Computed values

AlAs₂NaZn [P3m1] by DFT (r2SCAN) -> density 4.13 g/cm³, energy above competing phases -5 meV/atom, cohesive energy 2.96 eV/atom
vacancy-ordered double perovskite Br₆PdRb₂ by hybrid DFT (HSE06) -> calculated band gap 1.31 eV
AsSTi [Immm] by r²SCAN+rVV10 -> volume 16.6 Å³/atom
BaLaNiO₆Ru [R3] by r²SCAN+U -> largest atomic moment 1.68 μB, magnetisation 0.00 T, lead of parallel spins over the best other order -25 meV per magnetic atom
Br₄LaTl [R3̄m] by DFT (r2SCAN) -> calculated least direct gap 3.44 eV
Al₄CoInSc [P4/mmm] by DFT (r2SCAN) -> net moment 0.00 μB/atom
Ca₃OSi [I4/mmm], NM calculation by DFT (r2SCAN) -> calculated least direct gap 0.25 eV; vs observed: Ca3OSi (Pnma): band gap = 0.87 eV (powder, diffuse reflectance)
cubic CsLiMoO₄ by r²SCAN+rVV10 -> volume 21.9 Å³/atom
BNi₄Sc [P6/mmm] by DFT (r2SCAN) -> density 7.03 g/cm³, energy above competing phases 12 meV/atom, cohesive energy 5.25 eV/atom, states at Fermi level 0.41 per eV per atom
Cs₃NiO₆ [P1̄] by r²SCAN+U -> density 4.02 g/cm³, energy above competing phases 5 meV/atom
FeOCl·2H₂O [P2/c] by r²SCAN+rVV10 -> energy of formation -1.17 eV/atom
F₂Hg₉O₈ [P1̄] by r²SCAN+D4 -> net moment 0.00 μB/atom
alpha-Ca₃N₂ by r²SCAN+rVV10 -> net moment 0.00 μB/atom
O₂V(B) [C2/m] by DFT (PBE) -> largest atomic moment 0.90 μB, magnetisation 0.34 T, size of the spin polarisation at Fermi level 100 %, lead of parallel spins over the best other order 11 meV per magnetic atom
Cs2CaNiBr6 [P-6m2] by DFT (r2SCAN) -> energy of formation -1.75 eV/atom
AuRhSn₂ [P3̄m1] by DFT (r2SCAN) -> energy of formation -0.34 eV/atom
S₂Zn [P4̄2₁m] by r²SCAN+rVV10 -> net moment 0.00 μB/atom
S₄SiSr₂ [I4̄2d] by DFT (PBE) -> energy of formation -1.55 eV/atom
CsGeBr2F [Cm] by DFT (r2SCAN) -> volume 33.1 Å³/atom
GeLi₂Mg [P4/mmm] by DFT (r2SCAN) -> density 2.77 g/cm³, cohesive energy 2.53 eV/atom, states at Fermi level 0.15 per eV per atom
F₄FeLi [R3̄] by DFT (r2SCAN) -> calculated band gap 2.84 eV
FeCl2 [Pnnm] by r²SCAN+U -> largest altermagnetic splitting 0.37 eV, mean altermagnetic splitting 0.061 eV, lead of the best altermagnetic order over the best other 13.5 meV per magnetic atom
HfMgO₃ [R3c] by r²SCAN0 -> net moment 0.00 μB/atom
CrF₅Li [C2/c] by r²SCAN+U -> largest atomic moment 1.61 μB, magnetisation 0.00 T, lead of parallel spins over the best other order -3 meV per magnetic atom